Simulation summary

Formula & Symmetry & Functional & Calculated electronic band gap [eV] & experiment \\
\hline
Cu$_{2}$ZnSiTeS$_{3}$ & Cm, No. 8 & DD-r2SCANH with spin-orbit coupling & 2.0 & - \\
LaTiSbO$_{6}$ & P312, No. 149 & HSE06 & 4.8 & - \\
Pb$_{6}$S$_{5}$ & C2/m, No. 12 & HSE06 & 0.0 & - \\
delafossite CuScO$_{2}$ & R-3m, No. 166 & DD-RSH-CAM with spin-orbit coupling & 4.6 & optical gap = 3.88 eV (3-layer polytype, powder, UV-vis absorption spectra) \\
ScInTe$_{3}$ & Cmc2$_{1}$, No. 36 & HSE06+D3 & 1.0 & - \\
Cs$_{2}$Zr(BO$_{3}$)$_{2}$ & R-3m, No. 166 & optB86b-vdW & 3.5 & - \\
BaGa$_{2}$As$_{2}$O$_{7}$ & Pnma, No. 62 & r2SCAN & 3.8 & - \\
KNbWO$_{6}$ & Ima2, No. 46 & HSE06 & 4.7 & - \\
Ba$_{2}$Y$_{2}$Zn$_{8}$O$_{13}$ & Cm, No. 8 & r2SCAN & 2.1 & - \\
Pt$_{2}$SeS & P-4m2, No. 115 & r2SCANh & 1.2 & - \\
LiMoN$_{2}$ & R3m, No. 160 & r2SCAN & 0.0 & - \\
Ca$_{4}$ZnSe$_{5}$ & R3m, No. 160 & r2SCAN+rVV10 & 2.0 & - \\